First-principles data

trigonal Fe₄KCsO₇ [P312]
functional: r2SCAN meta-GGA
crystal density: 5.05 g/cm³
energy relative to the most stable decomposition products: 56 meV/atom
cohesive energy (E_coh): 4.78 eV per atom

orthorhombic NiRb₂O₃ [Cmcm]
functional: r2SCAN+rVV10
calculated Eg^dir: 0.51 eV

hexagonal Pt₃Ir₂Gd [P6/mmm]
functional: r2SCAN meta-GGA
incompressibility: 223 GPa

hexagonal Cr₃BaS₃ [P6₃/m]
functional: r2SCAN meta-GGA
crystal density: 4.51 g/cm³
cohesive energy (E_coh): 4.18 eV per atom
DOS(EF): 0.38 per eV per atom

rhombohedral Cu₃SiTe₃ [R-3]
functional: r2SCAN meta-GGA
formation enthalpy: 0.11 eV per atom

monoclinic POI₃ [P2₁/m]
functional: optB86b-vdW
crystal density: 3.89 g/cm³
energy relative to the most stable decomposition products: 132 meV/atom

B2 ZnTi [Pm-3m]
functional: r2SCAN+rVV10
net magnetization: 0.00 μB/atom

Ba2Pd4GaSn [P21/m]
functional: r2SCAN+rVV10
crystal density: 7.59 g/cm³
energy relative to the most stable decomposition products: 24 meV/atom
cohesive energy (E_coh): 4.33 eV per atom
DOS(EF): 0.29 per eV per atom

LiMnAs [P4/nmm]
functional: HSE06 hybrid DFT
calculated Eg^dir: 1.90 eV
crystal density: 4.04 g/cm³
measured: density = 4.02 g/cm³ (LiMnP type, measured density)

Mg2Al2Se5 [C2]
functional: r2SCAN+rVV10
crystal density: 3.64 g/cm³
energy relative to the most stable decomposition products: 27 meV/atom
cohesive energy (E_coh): 3.93 eV per atom

orthorhombic PdGdSi [Pnma]
functional: r2SCAN meta-GGA
net magnetization: 0.00 μB/atom

HoScS2 [R-3m]
functional: DFT (PBE)
atomic volume: 19.2 Å3/atom

Bi4Ge3O12 [I-43d]
functional: an optimally tuned hybrid with spin-orbit coupling
calculated electronic band gap: 5.24 eV
measured: band gap = 4.1 eV (eulytite, 298 K, approximate)

hexagonal PtLi [P-6m2]
functional: the RPA on formation and cohesion (on PBEsol's orbitals)
compound formation energy from RPA total energies: -0.59 eV per atom

SrCu3O4 [Pm-3n], no spin
functional: DFT (PBE)
atomic volume: 11.8 Å3/atom

Sr3Co3O8 [P-3m1]
functional: r2SCAN+U
calculated Eg^dir: 1.90 eV

PtGa2Br8 [C2/m]
functional: r2SCAN+rVV10
crystal density: 4.72 g/cm³
energy relative to the most stable decomposition products: 14 meV/atom
cohesive energy (E_coh): 2.91 eV per atom

trigonal PdRb₂C₂ [P-3m1], compare: mixture
functional: DFT (PBE)
DFT-PBE atomic volume: 27.34 Å3/atom
formation energy (DFT-PBE): 0.026 eV per atom
measured: volume = 26.30 Å³/atom (diffraction)

tetragonal Mo₂CsF₇ [P4/mmm], transition: Néel
functional: r2SCAN+U fit to orders
paramagnetic Curie temperature θp by total-energy mapping of magnetic orders: -273 K
spin-wave bandwidth from exchange constants fitted to magnetic orderings: 47 meV
spin-wave velocity vsw from exchange constants fitted to different magnetic orders: 18.4 km/s

Sr2ZnAs2 [Pmmn]
functional: DFT (PBE)
crystal density: 4.70 g/cm³
energy relative to the most stable decomposition products: 8 meV/atom
cohesive energy (E_coh): 3.02 eV per atom

CeNi2As2 [I4/mmm]
functional: r2SCAN meta-GGA
formation enthalpy: -0.86 eV per atom

orthorhombic Fe₄Sr₄O₁₁ [Cmmm], transition: Néel
functional: r2SCAN linear response
Curie-Weiss temperature from linear response: -444 K

trigonal FeCoLiF₆ [P321]
functional: r2SCAN+U
calculated electronic band gap: 2.28 eV

cubic Ti₂MnO₄ [Fd-3m]
functional: DFT (PBE)
crystal density: 4.52 g/cm³
energy relative to the most stable decomposition products: 162 meV/atom
cohesive energy (E_coh): 6.31 eV per atom
DOS(EF): 0.46 per eV per atom
measured: density = 4.37 g/cm³ (spinel, pycnometry)

tetragonal HfZnLi₂O₄ [I-4]
functional: HSE06 hybrid DFT
atomic volume: 12.0 Å3/atom

rhombohedral AgTaB₂O₆ [R-3]
functional: r2SCAN meta-GGA
formation enthalpy: -2.39 eV per atom

T′-Nd2CuO4 [I4/mmm]
functional: r2SCAN meta-GGA
atomic volume: 13.7 Å3/atom
measured: volume = 13.57 Å³/atom (293 K, diffraction)

cubic InIrNbLi [F-43m]
functional: r2SCAN meta-GGA
formation enthalpy: -0.52 eV per atom

monoclinic Fe₂CuLi₆O₁₀ [C2/m]
functional: r2SCAN+U
crystal density: 3.78 g/cm³
energy relative to the most stable decomposition products: 85 meV/atom

NaCl, ion: Na, by: vacancy
functional: the learned potential PET-MAD (on structures that it relaxed and DFT didn't)
sodium vacancy migration energy Em (machine-learning interatomic potential): 0.51 eV
Na vacancy migration barrier for 3D diffusion (machine-learning potential): 0.51 eV

monoclinic LuSeO₃F [P2₁/m]
functional: r2SCAN meta-GGA
atomic volume: 16.0 Å3/atom

tetragonal Ni₂YSi₂ [P4/nmm]
functional: r2SCAN meta-GGA
crystal density: 5.95 g/cm³
energy relative to the most stable decomposition products: -55 meV/atom
cohesive energy (E_coh): 5.42 eV per atom
DOS(EF): 0.50 per eV per atom